* Y3GaN (Pm-3m), -0.8% uniaxial strain along [001]: HSE06 volume 21.1 Å³ per atom
* In2SSn (I-42d, tetragonal): LDA volume 29.2 Å³ per atom
* Hf5Pd4V (Cmmm, orthorhombic): r2SCAN volume 18.4 Å³ per atom
* CaO6Sc2Zr (R-3, rhombohedral): PBEsol+U volume 13.9 Å³ per atom
* F6Ge2Ni (P-3, trigonal): r2SCAN+rVV10 volume 13.5 Å³ per atom
* CdMgS4Zn2 (Amm2, orthorhombic): vdW-DF2 volume 23.6 Å³ per atom
* NaGeAs (P63mc): r2SCAN volume 23.3 Å³ per atom
* C3H12GaN (R3m, rhombohedral): HSE06+D3 volume 9.3 Å³ per atom; vs experiment: volume 9.78 Å³/atom (150 K, diffraction)
* SrTe (P63/mmc, hexagonal), at p = 1.5 GPa: HSE06 volume 36.5 Å³ per atom
* MoNbP3V (R3, rhombohedral): HSE06 volume 14.3 Å³ per atom
* Al6AsP3Sb2 (P1, triclinic): r2SCAN volume 23.6 Å³ per atom
* CSi3 (R-3m): r2SCAN volume 14.7 Å³ per atom
* AcH6Rh (R-3m, rhombohedral), (0001) in-plane biaxial strain of -3%: PBEsol volume 9.3 Å³ per atom
* Al4GeSb2Te (I-42m): PBEsol volume 27.9 Å³ per atom
* Se2TlY (R-3m, rhombohedral): PET-OMAD-S (machine-learned potential) volume 27.8 Å³ per atom
* Ca2MgSe3 (Cc, monoclinic): r2SCAN volume 32.0 Å³ per atom
* CuF3 (P6322, hexagonal), (10-10) in-plane biaxial strain of -3%: PET-MAD-S 1.6 (machine-learned potential) volume 10.3 Å³ per atom
* Ga2PSb (R3m, rhombohedral), -2.4% uniaxial deformation along [0001]: PBEsol volume 23.9 Å³ per atom
* SnSi7 (I-42m), -3% biaxial strain in the (001) plane: MACE-MPA-0 (machine-learned potential) volume 21.5 Å³ per atom
* Li4CuNCl2 (Immm): HSE06 volume 15.6 Å³ per atom
* Mg8SSeTe6 (Pm, monoclinic): r2SCAN+D3(BJ) volume 30.6 Å³ per atom
* Cs2ScO6Cl (Fm-3m): LDA volume 13.4 Å³ per atom
* A15 SnV3 (Pm-3n, cubic), (001) in-plane biaxial strain of +0.5%: LDA volume 14.4 Å³ per atom; vs experiment: unstrained SnV3 (Pm-3n): volume 15.44 Å³/atom (diffraction)
* GaIn4P5 (I-4, tetragonal), -3% uniaxial deformation along [100]: LDA volume 23.5 Å³ per atom